Calculated properties

Formula & Symmetry & Method & r2SCAN gap with SOC [eV] & observed \\
\hline
RbKPbF$_{6}$ & P$\bar{3}$1c, trigonal & r²SCAN + SOC & 4.60 & - \\
sillenite-type bismuth silicon oxide & - & r²SCAN + SOC & 2.56 & band gap 3.25 eV (298 K) \\
Rb$_{4}$AgAuP$_{2}$ & C2/m, monoclinic & r²SCAN + SOC & 1.19 & - \\
Cs$_{2}$Po & Fm$\bar{3}$m, cubic & r²SCAN + SOC & 1.33 & - \\
CsTlTeF6 & P3 & r²SCAN + SOC & 4.45 & - \\
La2TaO4Cl3 & Pmmn & r²SCAN + SOC & 4.28 & - \\
CaPtP$_{2}$O$_{7}$ & Imma, orthorhombic & r²SCAN + SOC & 0.75 & - \\
Cs$_{2}$TlI$_{5}$ & I4mm, tetragonal & r²SCAN + SOC & 0.68 & - \\
Cs$_{4}$HSeCl & I4mm, tetragonal & r²SCAN + SOC & 2.39 & - \\
PbUO$_{2}$(SeO$_{3}$)$_{2}$ & Pmc2$_{1}$, orthorhombic & r²SCAN + SOC & 1.97 & - \\
ordered Mg$_{0.5}$Hg$_{0.5}$S & Pmc2$_{1}$, orthorhombic & r²SCAN + SOC & 1.62 & - \\
diindium pentatelluride (In$_{2}$Te$_{5}$) & C2/m, monoclinic & r²SCAN + SOC & 0.82 & - \\
CeCl₄I₂K₂ & C2/m & r²SCAN + SOC & 1.01 & - \\
Pb(SH)2 & Pm & r²SCAN + SOC & 1.15 & - \\
CsPHSe$_{3}$ & C2/m, monoclinic & r²SCAN + SOC & 1.54 & - \\
Tl$_{4}$Ba$_{3}$O$_{9}$ & R3, rhombohedral & r²SCAN + SOC & 0.40 & - \\
Cs$_{2}$TeI$_{2}$Br$_{4}$ & I4/mmm, tetragonal & r²SCAN + SOC & 1.51 & Cs2TeI2Br4 (alloy, Fm-3m): band gap 1.73 eV (300 K, UV-vis absorption) \\
Lu$_{3}$TaO$_{7}$ & Pnma, orthorhombic & r²SCAN + SOC & 3.81 & - \\
BaBiO$_{2}$I & Cmcm, orthorhombic & r²SCAN + SOC & 3.13 & - \\
KMgIrH6 & P312 & r²SCAN + SOC & 3.31 & - \\
C$_{7}$H$_{11}$NO$_{3}$S & Cc, monoclinic & r²SCAN + SOC & 5.68 & - \\
Li$_2$RbSe$_4$Ta & Ama2 & r²SCAN + SOC & 2.40 & - \\
SnP$_{4}$O$_{11}$ & Cmce, orthorhombic & r²SCAN + SOC & 5.00 & - \\
LiPtIO6 & P-31c & r²SCAN + SOC & 2.46 & - \\
Na$_{2}$LiBi & P6$_{3}$/mmc, hexagonal & r²SCAN + SOC & 0.06 & - \\
Ca3BiP & C2/c & r²SCAN + SOC & 1.07 & - \\
Sr$_{2}$PdSnO$_{6}$ & P2$_{1}$/c, monoclinic & r²SCAN + SOC & 0.91 & - \\
C$_{18}$H$_{20}$N$_{4}$O$_{4}$ & P1, triclinic & r²SCAN + SOC & 2.24 & - \\
Ba$_{3}$ThZr$_{2}$O$_{9}$ & P$\bar{3}$m1, trigonal & r²SCAN + SOC & 3.83 & - \\
NaCaOF & P4/mmm & r²SCAN + SOC & 4.18 & - \\
C$_{37}$H$_{28}$O$_{4}$ & I$\bar{4}$, tetragonal & r²SCAN + SOC & 3.57 & - \\
C$_{11}$H$_{13}$N$_{2}$O$_{2}$PS & P$\bar{1}$, triclinic & r²SCAN + SOC & 3.24 & - \\